Computed values

In the lab, HgSe (F-43m) shows a volume of 28.15 Å³/atom (diffraction). MACE-MPA-0 (machine-learned potential) gives zinc-blende HgSe an average volume per atom of 31.1 Å³/atom.
PBEsol gives ZrSiO₄ (P2₁/c, #14) (remark: doubtful) an orientationally averaged effective hole mass (harmonic average) of 2.235 m₀.